DFT results

## tetragonal B2NP (P-4m2), +1% uniaxial deformation along [001]
HSE06@PBE results
calculated band gap: 1.41 eV

## tetragonal CdZnS2 (P-4m2), under 1 GPa pressure
GW (G0W0@PBE) results
calculated band gap: 2.44 eV

## cubic HfNiGe (F-43m), fixed HfNiSn cell
r2SCAN results
calculated band gap: 0.59 eV

## fluorite calcium fluoride, +1% equibiaxial strain in (111)
GLLB-SC results
calculated band gap: 12.97 eV
lab value: unstrained CaF2 (Fm-3m): band gap 11.8 eV

## rhombohedral MgZnSe2 (R-3m)
GW (G0W0@PBEsol) results
calculated band gap: 1.20 eV

## trigonal GaAlN2 (P3m1)
vdW-DF-cx results
calculated band gap: 2.85 eV

## vacancy-ordered double perovskite cesium hexachlorotellurate
PBE results
calculated band gap: 2.71 eV
lab value: optical gap 3.15 eV (powder, 300 K, UV-vis absorption)

## antifluorite sodium telluride, under 6 GPa pressure
PBEsol results
calculated band gap: 2.58 eV

## cubic AuIn2 (Fm-3m), +1% axial strain along [001] at fixed cross-section
r2SCAN results
calculated band gap: 0.00 eV
lab value: unstrained AuIn2 (Fm-3m): band gap 0 eV (a metal, no gap)

## graphite (carbon) (P63/mmc), -4.5% uniaxial deformation along [11-20]
HSE06 results
calculated band gap: 0.00 eV
lab value: unstrained C (graphite, P63/mmc): band gap 0.0 eV (0 K)

## cubic rubidium selenide, under 2 GPa pressure
PBE+D3 results
calculated band gap: 2.07 eV

## cubic scandium monoselenide (Fm-3m), fixed ScS cell
vdW-DF-C09 results
calculated band gap: 0.00 eV